CrC7O5NHF2 (P-1): calculated and measured properties

Volume: calculated: r2SCAN+rVV10 13.05 Å³/atom | experiment: 13.96 Å³/atom (128 K, diffraction)